DFT results

Ag$_3$AsO$_4$ [P-43n], Hg replacing Ag, 1 of 12 replaced by LDA → DOS within ~0.4 eV of E$_F$ 0.069 states/eV per atom
CrBa$_2$F$_6$ [Cmce] by PBEsol+DMFT → largest persistent d-electron local moment in the paramagnet 3.929 μB, largest unscreened (instantaneous) d-shell local moment 3.957 μB
Ni3Cu [C2/m], (010) surface, 7.4 Å film by PET-OMat-S (machine-learned potential) → γ$_{surf}$ 2.29 J/m²
TlLuS$_2$(11-20) surface [R-3m], thickness t = 5.8 Å by GAM → EA 3.05 eV
MnV$_{10}$(100) surface [C2/m], thickness t = 20.6 Å by PBEsol → DOS within ~0.2 eV of E$_F$ 1.399 states/eV per atom
Fr$_3$TeSe [P3], neutral Fr vacancy (site 2 of 2), calculated in a cell of 30 atoms by DD-r²SCANH → calculated largest E$_g$ near the Fermi energy 1.785 eV, maximum spin magnetic moment on a single atom 0.224 μB
L12 Pt$_3$Mn [Pm-3m], Ta replacing Mn, 1 of 8 replaced by PBEsol → electron spin polarization in an energy window around E$_F$ 33.27 %, cell spin magnetic moment 29.72 μB, maximum spin magnetic moment on a single atom 3.802 μB
ZnBeSeTe [P3m1] by PBEsol → unit-cell edge length a 3.962 Å, c 6.524 Å, density 5.260 g/cm^3, avg. NN distance r$_{NN}$ 2.330 Å, mean Zn–neighbor distance (4 nearest neighbors) 2.486 Å
YGa6 [P4/nbm], neutral Ga vacancy (3-fold site), 28-atom cell, Ga-rich by r²SCAN+rVV10+SOC → formation energy E$_f$ 0.92 eV
wurtzite ZnO, Nb replacing Zn, 1 of 18 replaced by r2SCAN → energy of substitution 1.02 eV
Al$_2$Cu$_2$Ni(010) surface [Cm], thickness t = 7.1 Å by PBEsol → electron work function 4.51 eV
TiNi8 [I4/mmm], (100) surface, 14.9 Å film by PBEsol → DOS within ~0.2 eV of E$_F$ 1.392 states/eV per atom, electron spin polarization in an energy window around E$_F$ -54.24 %, maximum spin magnetic moment on a single atom 0.648 μB
InZnZr$_4$C$_2$(11-20) surface [P-6m2], thickness t = 5.0 Å by PET-OMat-S (machine-learned potential) → γ$_{surf}$ 1.80 J/m²
Ag$_3$NO$_3$Se [R3c], Sb replacing Se, 1 of 4 replaced by r2SCAN (remark: doubtful) → energy of substitution -0.77 eV
In$_2$AgSc$_3$(110) surface [P4/mmm], thickness t = 4.7 Å by rMS-RPBEl (remark: doubtful: it includes the strain energy of another functional's geometry) → γ$_{surf}$ 1.06 J/m²
Si$_3$C [P-3m1], As replacing Si (next to 1 C), with 4.17% arsenic by LAK → DOS within ~0.4 eV of E$_F$ 0.134 states/eV per atom
CdHg2ZnS4 [R3m], neutral S vacancy (next to 1 Hg and 3 Zn), 32-atom cell, from the pure elements by rMS-RPBEl (remark: doubtful: it includes the strain energy of another functional's geometry) → formation energy E$_f$ 1.48 eV
KAg2PSe4 [I-42m] by HISS → electron band mass 0.20 m₀
stibnite Sb$_2$S$_3$ by PET-OMAD-S (machine-learned potential) (remark: doubtful: it includes the strain energy of another functional's geometry) → ΔE$_f$ -0.29 eV atom⁻¹; vs lab value: formation enthalpy = -151.7 kJ/mol (298 K, EMF of concentration cells)
Sr$_4$Si$_3$GeF$_4$ [Pm] by LDA → electron band mass 0.28 m₀
NiMnCu$_4$Ge$_2$S$_8$ [Amm2] by optPBE-vdW (remark: doubtful: it includes the strain energy of another functional's geometry) → ΔE$_f$ -0.44 eV atom⁻¹
Sc$_5$Se$_4$S [I4/m] by PET-MAD-S 1.6 (machine-learned potential) → Hill-averaged shear modulus G$_H$ 46.32 GPa, Young's modulus E in the Hill approximation 118.3 GPa, elastic modulus C$_{11}$ 180.9 GPa, elastic modulus C$_{12}$ 52.06 GPa, elastic modulus C$_{13}$ 30.06 GPa, elastic modulus C$_{33}$ 211.2 GPa
Cu$_4$NiPt$_5$(110) surface [P4/mmm], thickness t = 7.7 Å by HSE12 → total magnetic moment per atom 0.21 μB per atom
AgPdLa$_2$Ge$_2$(11-20) surface [P-6m2], thickness t = 11.0 Å by WC → DOS within ~0.2 eV of E$_F$ 0.721 states/eV per atom
GaInPd$_2$Ca(100) surface [P4/nmm], thickness t = 8.7 Å by WC → calculated E$_g$ 0.00 eV
ZrS$_2$ [Fd-3m] by LDA → calculated E$_g$ 0.32 eV; vs lab value: ZrS2 (1T, P-3m1): band gap = 1.68 eV
Sn$_4$AgAuNi$_2$(010) surface [C2/m], thickness t = 10.2 Å by PBEsol → γ$_{surf}$ 1.08 J/m²
Pd$_4$Ti(110) surface [I4/m], thickness t = 4.4 Å by r²SCAN-L → electron work function 4.69 eV
CaTi2O4-type Al$_2$MgO$_4$, As replacing O (next to 4 Al), 1 of 40 replaced by PBEsol → cell spin magnetic moment 1 μB, maximum spin magnetic moment on a single atom 0.349 μB
SnRhU [P-62m], neutral Rh vacancy (next to 3 Sn and 6 U), calculated in a cell of 27 atoms by PBEsol+D3(BJ)-ATM → DOS within ~0.4 eV of E$_F$ 1.999 states/eV per atom, electron spin polarization in an energy window around E$_F$ 77.04 %, cell spin magnetic moment 19.9 μB, maximum spin magnetic moment on a single atom 1.987 μB
ScHfP2 [I41/amd], (110) surface, 5.5 Å film by HISS → electron work function 3.97 eV
Ga6N5As [Cm], neutral N vacancy (site 3 of 5), 24-atom cell, from the pure elements by PBEsol → formation energy E$_f$ 2.77 eV